Calculated properties

Calculations on AgRh8 in I4/mmm with PBEsol yield a lowest Γ-point phonon frequency excluding acoustic modes (imaginary reported as negative) of -91.98 cm^-1.
With r2SCAN, we obtain for Co4MnVS8 in R3m (remark: doubtful: it includes the strain energy of another functional's geometry) a ΔHf of -0.6 eV/atom.
With PBEsol, we obtain for ordered Hf0.5Zr0.5Ag4 in C2/m a DOS within ~0.2 eV of EF of 0.425 states/eV per atom.
Calculations on AlCoFe6 in P4/mmm with SevenNet-l3i5 (machine-learned potential) yield an elastic stiffness constant C44 of 144.3 GPa, a Hill-averaged Poisson ratio of 0.355, a speed of sound (longitudinal, polycrystalline) of 6.398 km s⁻¹, a polycrystalline transverse sound velocity of 3.029 km s⁻¹ and a Debye temperature derived from elastic moduli of 449.2 K.
With WC, we obtain for Mg2PbTi in P4/mmm a mean atomic volume of 20 Å³/atom.
With HSE06, we obtain for Co6Sn5Al in Cmmm (spins ferromagnetic) (remark: doubtful: it relaxed to a cell whose proportions differ from the given one's by over 8%) a computed band gap of 0.0 eV.
With rSCAN, we obtain for Mg5Y in P4/mmm a DOS within ~0.2 eV of EF of 0.498 states/eV per atom.
Calculations on HfSSe2TaTe in Pm ((001)-plane biaxial strain: +2.4%) with HSE06 yield a computed band gap of 0.0 eV.
With r2SCAN, we obtain for SiSn in Cm (-1% biaxial strain in the (001) plane) a first-shell Sn bond distance (max.) of 2.817 angstrom and a strain perpendicular to the (001) plane of 0.620 %.
Calculations on CaMgZnSi2 in I-4m2 with HISS yield a mean atomic volume of 20 Å³/atom.
With PBEsol, we obtain for Cd4Ag4Bi3Sb in I4mm a lowest Γ-point phonon frequency excluding acoustic modes (imaginary reported as negative) of 19.03 cm^-1.
Calculations on Ca2LaPt2PdGa3 in Amm2 with PET-OMat-S (machine-learned potential) yield a G_VRH of 20.62 GPa, an aggregate Young's modulus Y (VRH) of 56.67 GPa, a Hill-averaged Poisson ratio of 0.374, a speed of sound (longitudinal, polycrystalline) of 3.559 km s⁻¹, a polycrystalline transverse sound velocity of 1.595 km s⁻¹ and a Debye temperature derived from elastic moduli of 194.0 K.
With r2SCAN, we obtain for BiO3V in R3c a mean atomic volume of 12 Å³/atom.
With HSE06, we obtain for sphalerite TeZn (shear strain of +3.38% between the [110] and [001] directions) a conduction-band effective mass of 0.11 m_0. In experiments on unstrained TeZn (cubic, F-43m), the electron mass is 0.122 m_e.
With PBEsol, we obtain for LaNiO3 in R-3c a mean atomic volume of 11 Å³/atom. When it is measured, the volume is 11.25 Å³/atom (diffraction).
With LDA, we obtain for MgAl2GeO6 in P-3m1 (-1.6% biaxial strain in the (0001) plane) a computed band gap of 0.4 eV.
Calculations on P2S3 in Pnma with PBE0 yield a computed direct gap Eg,dir of 2.242 eV.
Calculations on IrTa4Ti5 in P4/mmm with MACE-MPA-0 (machine-learned potential) yield a bulk modulus B0 of 147 GPa.
With r2SCAN, we obtain for Cu3Ni5 in R-3m (remark: doubtful) a magnetization M of 0.3 μB/atom.
Calculations on MnFe3Co2Ni2 in Amm2 with PBEsol (remark: doubtful) yield an a-axis lattice constant of 2.461 angstrom, a unit cell dimension b of 9.851 angstrom, a lattice parameter c of 7.013 angstrom, a ρ of 8.942 g/cm^3, a mean nearest-neighbor separation of 2.430 angstrom and a minimum first-shell distance around Fe of 2.454 angstrom.
Calculations on BrCa2H3 in P-3m1 (+1.6% [0001] uniaxial strain, lateral dimensions fixed) with HSE06 yield a mean nearest-neighbor separation of 2.453 angstrom, a minimum first-shell distance around H of 2.269 angstrom and a first-shell H bond distance (max.) of 2.595 angstrom.
With HSE06, we obtain for AlC2TiV2 in P63/mmc a computed band gap of 0.0 eV.
With SevenNet-l3i5+D3(BJ) (machine-learned potential), we obtain for Br4Cl2LaLu in C2 a bulk modulus B0 of 10 GPa.
With PET-MAD-S 1.6 (machine-learned potential), we obtain for Ag4Al3Ca2Mg in P-4m2 (remark: without LO-TO splitting) a maximum zone-center phonon frequency (no LO-TO splitting) of 289 cm^-1.
Calculations on Cr3V2 in I4/mmm with PET-OMat-S (machine-learned potential) yield an elastic stiffness constant C44 of 41.57 GPa, a Hill-averaged Poisson ratio of 0.362, a speed of sound (longitudinal, polycrystalline) of 6.532 km s⁻¹, a polycrystalline transverse sound velocity of 3.039 km s⁻¹ and a Debye temperature derived from elastic moduli of 442.7 K.
Calculations on Nb2SSeTe2 in P3m1 with rev-vdW-DF2 yield a mean atomic volume of 23 Å³/atom.
Calculations on FeO8Sn2Ta in Immm with r²SCAN+rVV10 (remark: not the ground state; doubtful) yield a conduction-band effective mass of 4.29 m_0.
Calculations on F6RbRuTl in F-43m (in the KTlRuF6 lattice) with PBEsol yield a spin polarisation of the electronic states near the Fermi level of -100 % and a highest spin magnetic moment among all atomic sites of 1.496 μB.
Calculations on LaMn2SiN in Cmcm with PBEsol yield a highest spin magnetic moment among all atomic sites of 1.902 μB.
Calculations on AgBaZn6 in P4/mmm with PET-MAD-S 1.6 (machine-learned potential) (remark: doubtful: the cell is unstable against strain in DFT) yield an elastic stiffness constant C11 of 89.81 GPa, an elastic stiffness constant C12 of 18.49 GPa, an elastic stiffness constant C13 of 40.21 GPa, an elastic stiffness constant C33 of 76.44 GPa and an elastic stiffness constant C44 of -3.06 GPa.
Calculations on MgRhSc2 in P4/mmm with LDA yield a mean atomic volume of 19 Å³/atom.
Calculations on Co2GePt2Si3 in Pm (shear strain of +1.8% between the [001] and [010] directions) with r2SCAN yield a DOS within ~0.2 eV of EF of 0.202 states/eV per atom, a strain energy of 1.637 meV/atom and a shear stress of 2.138 GPa.